Benchmark for Mn17Si2C4 (P21/m)

### Volume
| source | value | notes |
|---|---|---|
| r²SCAN | 11.27 Å³/atom | calculated |
| expt. | 10.76 Å³/atom | 293 K, diffraction |